When a (11-20)-oriented surface of BeZnSTe (R3m) (3.9 Å thick film) is calculated with HSE06@PBE, the computed smallest direct gap is 4.182 eV.

When the (100) surface of Ga4AlPAs4 (Imm2) (6.0 Å film) is calculated with PBEsol+D3, the computed smallest direct gap is 0.604 eV.

We ran HSE06@PBE on a nanosheet of BiSbSeTe2 (R3m) (3-layer slab) and found that its computed smallest direct gap is 0.486 eV.

In the lab, bulk GaP (F-43m) shows a smallest direct gap of 2.9 eV. When a (0001)-oriented surface of GaP (gallium(III) phosphide) (R-3m) (6.3 Å thick film) is calculated with r2SCAN+D3(BJ), the computed smallest direct gap is 2.041 eV.

Measurements on SiC (cubic, F-43m) find a smallest direct gap of 6.0 eV (300 K). We ran revPBE+D3(BJ) on 4H-SiC (P63mc) and found that its computed smallest direct gap is 3.349 eV.

Measurements on CdZn4S5 (alloy, F-43m) find a band gap of 3.25 eV (film, 190 nm, optical absorption). When a (11-20)-oriented surface of CdZn4S5 (R3m) (5.8 Å thick film) is calculated with r2SCAN, the computed smallest direct gap is 2.726 eV.

We ran r2SCAN+D3(BJ) on a (001)-oriented surface of anhydrite (calcium sulphate) (Cmcm) (3.5 Å thick film) and found that its computed smallest direct gap is 6.183 eV.

As measured, bulk CsCl (Pm-3m) has a band gap of 8.3 eV. When a (110)-oriented surface of CsCl (cesium chloride) (Pm-3m) (8.4 Å thick film) is calculated with HSE06@PBE, the computed smallest direct gap is 5.631 eV.

When a (11-20)-oriented surface of Tl2TiF6 (P-3m1) (5.9 Å thick film) is calculated with PBEsol, the computed smallest direct gap is 3.960 eV.

When a slab cut parallel to the (11-20) plane of GaAlN2 (thickness of about 8 Å, with substitution of the outermost Al by Sc) is calculated with LDA, the computed smallest direct gap is 2.115 eV.

In experiments on bulk CdCl2 (R-3m), the band gap is 6.4 eV (single crystal, near-normal-incidence reflectance). When a (001)-oriented surface of CdCl2 (cadmium(II) chloride) (Pnnm) (9.7 Å thick film) is calculated with HSE06, the computed smallest direct gap is 3.694 eV.

When bulk HfO2 (monoclinic, P21/c) is measured, the smallest direct gap is 5.61 eV (powder, 300 K, diffuse reflectance). When the (001) surface of orthorhombic-I HfO2 (Pbca) (10.1 Å film) is calculated with HSE06@PBE, the computed smallest direct gap is 5.175 eV.

In the lab, bulk Sb2SeTe2 (alloy, R-3m) shows a band gap of 0.38 eV (4.2 K, infrared transmission). When a sheet of Sb2SeTe2 (Pm) (1 layer) is calculated with HSE06@PBE, the computed smallest direct gap is 1.240 eV.

We ran revPBE on a slab cut parallel to the (110) plane of AlN (aluminum nitride) (thickness of about 11 Å, with substitution of the outermost Al by In) and found that its computed smallest direct gap is 0.476 eV.

When a (100)-oriented surface of ScAlPAs (Pmn21) (6.1 Å thick film) is calculated with HSEsol, the computed smallest direct gap is 1.496 eV.

As measured, bulk Sn (α, Fd-3m) has a band gap of 0.0 eV (0 K). We ran PBE on a (001)-oriented surface of α-tin (Fd-3m) (film thickness: 8.3 Å, termination: H) and found that its computed smallest direct gap is 0.754 eV.

We ran HSE06+D3(BJ) on a (11-20)-oriented surface of Sr2AgAuBi2 (P-6m2) (9.8 Å thick film) and found that its computed smallest direct gap is 0.657 eV.

Measurements on WSeS (alloy, P63/mmc) find an optical gap of 1.77 eV (1 layer, micro-photoluminescence peak). We ran HSE06@PBE on a sheet of WSeS (C2/m) (3 layers) and found that its computed smallest direct gap is 2.015 eV.

We ran HSEsol on InGaPAs (P3m1) and found that its computed smallest direct gap is 1.093 eV.

We ran HSE06 on a (11-20)-oriented surface of Cs2PdC2 (P-3m1) (11.5 Å thick film) and found that its computed smallest direct gap is 2.053 eV.

In the lab, bulk LiGaS2 (Pna21) shows a band gap of 3.93 eV (300 K, optical absorption). When the (10-10) surface of LiGaS2 (P-3m1) (18.3 Å film) is calculated with PBE+D3(BJ), the computed smallest direct gap is 1.566 eV.

Experimentally, In0.5Ga0.5N (alloy, wurtzite, P63mc) has a band gap of 1.75 eV (film, 295 K, optical absorption). When InGaN2 (Cm) is calculated with PBE0@PBE, the computed smallest direct gap is 2.095 eV.

In the lab, bulk ZnSe (F-43m) shows a band gap of 2.58 eV (298 K). When the (110) surface of zinc-blende ZnSe (F-43m) (6.1 Å film) is calculated with HSE06@PBE, the computed smallest direct gap is 2.827 eV.

Measurements on bulk MgSe (zincblende, F-43m) find a band gap of 4.0 eV. We ran PBEsol on a (001)-oriented surface of B1 magnesium selenide (13.6 Å thick film) and found that its computed smallest direct gap is 2.122 eV.

When a (010)-oriented surface of Al3GaP4 (Cm) (7.7 Å thick film) is calculated with PBEsol, the computed smallest direct gap is 1.794 eV.

In the lab, bulk Si (Fd-3m) shows a smallest direct gap of 3.37 eV (298 K). We ran HSE06 on a (0001)-oriented surface of hexagonal diamond silicon (film thickness: 19.1 Å, termination: H) and found that its computed smallest direct gap is 1.848 eV.

When Cs2O6BrCl (Cm) is calculated with PBE+D4, the computed smallest direct gap is 3.964 eV.

When a (11-20)-oriented surface of Al2NP (R3m) (3.4 Å thick film) is calculated with HSE06, the computed smallest direct gap is 3.749 eV.

In experiments on BP (F-43m), the smallest direct gap is 4.25 eV (film, photo- and electroreflectance). We ran r2SCAN on zinc blende boron phosphide and found that its computed smallest direct gap is 3.658 eV.

When a sheet of rucklidgeite (PbBi2Te4) (R-3m) (2 layers) is calculated with r2SCAN, the computed smallest direct gap is 0.825 eV.

We ran PBE+rVV10L on a (110)-oriented surface of NaLaO2 (sodium lanthanum oxide) (I41/amd) (8.5 Å thick film) and found that its computed smallest direct gap is 1.631 eV.

When a (010)-oriented surface of GeSi7 (Cmm2) (film thickness: 4.7 Å, termination: H) is calculated with PBE, the computed smallest direct gap is 1.841 eV.